TlGaSSe (C2/m, #12), +3% uniaxial deformation along [100], cell otherwise fixed
functional: hybrid DFT (HSE06)
theoretical smallest direct gap: 1.390 eV

TeSe2 (C2), +1.6% uniaxial strain along [010]
functional: DFT (r2SCAN)
theoretical smallest direct gap: 1.357 eV

CsTl<sub>2</sub>I<sub>3</sub> (P-3m1, #164), in the unit cell of CsK<sub>2</sub>I<sub>3</sub>
functional: hybrid DFT (HSE06)
theoretical smallest direct gap: 3.480 eV

ZrSn<sub>2</sub>S<sub>2</sub>Se<sub>4</sub> (C2/m, #12), 1 GPa
functional: HISS
theoretical smallest direct gap: 1.604 eV

Mg2GeO4 (Fd-3m), +2% biaxial strain in the (001) plane, other dimensions held
functional: DD-r2SCANH
theoretical smallest direct gap: 6.697 eV
observed: Mg2GeO4 (spinel, Fd-3m): optical gap 5.1 eV (film, spectroscopic ellipsometry)

MgZn<sub>2</sub>SSe<sub>2</sub> (I-4m2, #119), under biaxial strain of +1% in the (100) plane
functional: DFT (PBEsol)
theoretical smallest direct gap: 1.705 eV

Y<sub>4</sub>Se<sub>3</sub>SCl<sub>4</sub> (Fmm2, #42), +1.5% shear, axes [100] and [001]
functional: HSE06+D3(BJ)
theoretical smallest direct gap: 3.338 eV
energy relative to the unstrained cell: 0.149 meV/atom
shear stress: 0.119 GPa

Ba<sub>2</sub>SrCl<sub>6</sub> (P-62m, #189), +1.5% shear, axes [1-100] and [0001]
functional: hybrid DFT (HSE06)
theoretical smallest direct gap: 5.611 eV

Lu<sub>2</sub>O<sub>2</sub>S (P-3m1, #164)
functional: r2SCAN+D3(BJ)
theoretical smallest direct gap: 3.576 eV
observed: optical gap 4.48 eV (at an unstated temperature, by diffuse reflectance, on a powder)

Ba3STe2 (P-3m1)
functional: hybrid DFT (HSE06)
theoretical smallest direct gap: 2.724 eV

Mg2BeHgZn2Te6 (C2), +4.5% shear, axes [100] and [010]
functional: DD-r2SCANH
theoretical smallest direct gap: 2.236 eV

Mg<sub>2</sub>ZnO<sub>3</sub> (Cc, #9), under biaxial strain of -2.4% in the (001) plane
functional: hybrid DFT (HSE06)
theoretical smallest direct gap: 4.280 eV

Rb<sub>2</sub>K<sub>2</sub>BeAsP (R3m, #160), -3% uniaxial deformation along [11-20], cell otherwise fixed
functional: DFT (PBEsol)
theoretical smallest direct gap: 1.030 eV

CaSiSeO<sub>6</sub> (P312, #149)
functional: HISS+SOC
theoretical smallest direct gap: 7.093 eV
shear modulus (Hill average): 85.97 GPa
Young's modulus (Hill average): 216.6 GPa
elastic constant C11: 385.7 GPa
elastic constant C12: 133.6 GPa
elastic constant C13: 62.41 GPa

Ba<sub>2</sub>RhVO<sub>6</sub> (Fm-3m, #225), in the unit cell of Ba<sub>2</sub>RhNbO<sub>6</sub>
functional: hybrid DFT (HSE06)
theoretical smallest direct gap: 1.694 eV

Hf<sub>3</sub>S<sub>5</sub>Se (Cm, #8)
functional: rVV10
theoretical smallest direct gap: 0.959 eV
observed: Hf3S5Se (alloy, P-3m1): band gap 1.73 eV (300 K, optical absorption edge)

ordered Sn<sub>0.375</sub>Si<sub>0.625</sub> (R3m, #160)
functional: HISS+SOC
theoretical smallest direct gap: 0.668 eV

GeSbSe<sub>3</sub> (R-3, #148), uniaxial strain ε = -0.5% along [1-100]
functional: HSE06+D3(BJ)
theoretical smallest direct gap: 0.375 eV
energy relative to the unstrained cell: 0.137 meV/atom
uniaxial stress, positive in tension: -0.320 GPa

Pb<sub>6</sub>CdSe<sub>7</sub> (I4/mmm, #139), (110) biaxial strain, ε<sub>∥</sub> = +1%, ε<sub>⊥</sub> = 0
functional: SCAN
theoretical smallest direct gap: 0.812 eV

half-Heusler LiZnP, (111) biaxial strain, ε<sub>∥</sub> = -3%, ε<sub>⊥</sub> = 0
functional: hybrid DFT (HSE06)
theoretical smallest direct gap: 2.721 eV

Ag<sub>2</sub>PbCdCl<sub>6</sub> (R3, #146)
functional: DD-r2SCANH
theoretical smallest direct gap: 5.387 eV

Sr2AuBiO6 (C2/m), +1.6% biaxial strain in the (010) plane
functional: hybrid DFT (HSE06)
theoretical smallest direct gap: 3.030 eV

ordered InP<sub>0.4</sub>As<sub>0.6</sub> (Cm, #8)
functional: hybrid DFT (HSE06)
theoretical smallest direct gap: 0.756 eV
observed: InP0.4As0.6 (alloy, F-43m): band gap 0.79 eV (film, 77 K, photoluminescence)

rutile-type ZrO<sub>2</sub>, 4 GPa
functional: DFT (PBEsol)
theoretical smallest direct gap: 3.659 eV
observed: ZrO2 (monoclinic, P21/c) at ambient pressure: smallest direct gap 5.3 eV (electron energy loss spectroscopy)

Tl<sub>2</sub>ZnF<sub>4</sub> (I4/mmm, #139), in the unit cell of K<sub>2</sub>ZnF<sub>4</sub>
functional: hybrid DFT (HSE06)
theoretical smallest direct gap: 4.586 eV

CsNaCdO<sub>2</sub> (C2/m, #12)
functional: vdW-DF3-opt1
theoretical smallest direct gap: 1.331 eV

MgCu2SnTe3Se (Cm)
functional: HSEsol
theoretical smallest direct gap: 0.952 eV

Cs<sub>2</sub>HfCl<sub>4</sub>Br<sub>2</sub> (I4/mmm, #139)
functional: r2SCAN+D3(BJ)-ATM
theoretical smallest direct gap: 4.081 eV

Ca4O3S (I-42m), at 12 GPa
functional: DFT (r2SCAN)
theoretical smallest direct gap: 4.414 eV

MgPb<sub>3</sub>S<sub>2</sub>Se<sub>2</sub> (R3m, #160)
functional: TASK
theoretical smallest direct gap: 1.747 eV

BaAl<sub>2</sub>S<sub>4</sub> (I422, #97)
functional: DD-RSH-CAM
theoretical smallest direct gap: 5.716 eV
observed: BaAl2S4 (cubic, Pa-3): band gap 4.1 eV

CdBe<sub>2</sub>S<sub>2</sub>Se (Imm2, #44)
functional: DD-r2SCANH
theoretical smallest direct gap: 3.196 eV